According to r²SCAN+D3(BJ), Na2ZrO3 (C2/c) has a formation energy of -2.76 eV/atom. Measurements on it find a formation enthalpy of -1686 kJ/mol, or -2.913 eV/atom (powder, 298.15 K, hydrofluoric-acid solution calorimetry).
According to SOGGA11, Zr5Ga (Cmmm) has a formation energy of -0.20 eV/atom.
At the PET-OMat-S+D3(BJ) (machine-learned potential) level, CdZn₂S₃ (No. 186) shows a formation energy of -0.78 eV/atom.
At the DFT-PBEsol level, NaCaMgInBr₆ (No. 146) shows a formation energy of -1.59 eV/atom.